Simulation summary

PET-MAD-S 1.6 (machine-learned potential) gives SrNbF6 (Fm-3m) a volume of 21 Å^3/atom.
PBEsol predicts that MgFe4Ga3 (R-3m) (at 8 GPa) has a volume of 12 Å^3/atom.
r2SCAN predicts that PdSiP2 (Ima2) has a volume of 18 Å^3/atom.
r2SCAN+D3(BJ)-ATM predicts that GeBr4 (I-42m) (under an applied pressure of 6 GPa) has a volume of 26 Å^3/atom. In experiments on GeBr4 (P21/c) at ambient pressure, the volume is 34.68 Å³/atom (93 K, diffraction).
rigid-ion Morse (force field) predicts that the barium aluminum titanium oxide BaAl2TiO6 (R-3) (33% unlike-species pairs, R-3 ordering) has a volume of 14 Å^3/atom.
PBEsol gives Cd6S5Te (R3) (under an applied pressure of 4.5 GPa) a volume of 24 Å^3/atom.
PBEsol gives WTeO6 (P6/mmm) a volume of 15 Å^3/atom.
MACE-MPA-0 (machine-learned potential) predicts that ZnPtO3 (Cmmm) has a volume of 11 Å^3/atom.
MS2 predicts that the thallium telluride Tl2Te (P-3m1) has a volume of 33 Å^3/atom. In experiments on Tl2Te (C2/c), the volume is 32.68 Å³/atom (293 K, diffraction).
PBEsol gives ThBi (Pm-3m) a volume of 29 Å^3/atom.
r2SCAN gives SnZn5Se4Te2 (Pmm2) a volume of 22 Å^3/atom.
rigid-ion Morse (force field) gives the calcium tin oxide Ca2SnO4 (I4/mmm) (under an applied pressure of 16 GPa) a volume of 12 Å^3/atom. In the lab, Ca2SnO4 (Pbam) at ambient pressure shows a volume of 13.02 Å³/atom (diffraction).
MACE-MPA-0+D3(BJ) (machine-learned potential) predicts that the sodium tantalum oxide NaTaO3 (Cmcm) has a volume of 12 Å^3/atom. In the lab, NaTaO3 (Pnma) shows a volume of 12.54 Å³/atom (diffraction).
PBEsol gives the gadolinium vanadium oxide GdVO4 (I41/amd) (+1% [110] uniaxial strain) a volume of 14 Å^3/atom. In the lab, unstrained GdVO4 (I41/amd) shows a volume of 13.63 Å³/atom (diffraction).
PBEsol predicts that Mg3MnO4 (Pmmm) (+1.6% biaxial strain in the (010) plane) has a volume of 10 Å^3/atom.
PET-OMat-S (machine-learned potential) gives the Ir-Co compound Ir3Co2 (Cmmm) a volume of 13 Å^3/atom.
r2SCAN+D3(BJ) predicts that ZrMo2Se8 (P-3m1) has a volume of 29 Å^3/atom.
PBEsol gives Ga2PdCo2IrMn2 (P-4m2) ((001) biaxial strain, ε = +1.2%) a volume of 13 Å^3/atom.
LDA gives Ti2CSi MAX phase a volume of 12 Å^3/atom.
vdW-DF2 predicts that 1T-PdSe2 has a volume of 24 Å^3/atom. Experimentally, PdSe2 (Pbca) has a volume of 21.20 Å³/atom (diffraction).
r2SCAN+D4 gives C6H18AlCl3N2 (Pnma) (+1% [100] uniaxial strain) a volume of 10 Å^3/atom. In the lab, unstrained C6H18AlCl3N2 (Pnma) shows a volume of 10.38 Å³/atom (203 K, diffraction).
AM05 predicts that wurtzite CdS has a volume of 25 Å^3/atom. As measured, it has a volume of 25.12 Å³/atom (diffraction).
MACE-MPA-0 (machine-learned potential) predicts that CGeSi3 (C2/m) (at 8 GPa) has a volume of 15 Å^3/atom.
SCAN+rVV10 gives SnGeO4 (I41/amd) a volume of 11 Å^3/atom.